DFT results

formula; space group; system; observed; method; remark; result
tetragonal Ga1 N1; #136; -; Ga1 N1 (P63mc): volume 11.52 Å³/atom (diffraction); GFN1-xTB (tight binding); -; volume per atom 13.6 Å^3/atom
trigonal Ba1 Fe2 O6; #162; -; -; r2SCAN+SOC; not the ground state; net magnetic moment μ 0.67 μB/atom
tetragonal Bi1 Ca2 Mg1 N1; #123; with the lattice vectors of Ca2MgNSb; -; WC; without LO-TO splitting; top zone-centre optical mode 448 1/cm
cubic Cd1 O1; #216; at p = 9 GPa; Cd1 O1 (Fm-3m) at ambient pressure: smallest direct gap 2.3 eV (approximate); TPSSh; -; calculated min. direct gap 0.443 eV
Ti2CuPd5; I4/mmm; -3.6% biaxial strain in the (001) plane; -; r2SCAN meta-GGA; without LO-TO splitting; top zone-centre optical mode 265 1/cm
orthorhombic Co1 Ni2 Ru2; #71; -; -; GGA-PBEsol; -; bulk modulus 278 GPa
trigonal C2 Si1 Ti2 V1; #156; -; -; r2SCAN meta-GGA; -; enthalpy of formation -0.85 eV per atom
triclinic As4 Ca4 Hg1 Zn3; #1; -; -; HSE06 hybrid DFT; -; calculated VBM–CBM gap 0.89 eV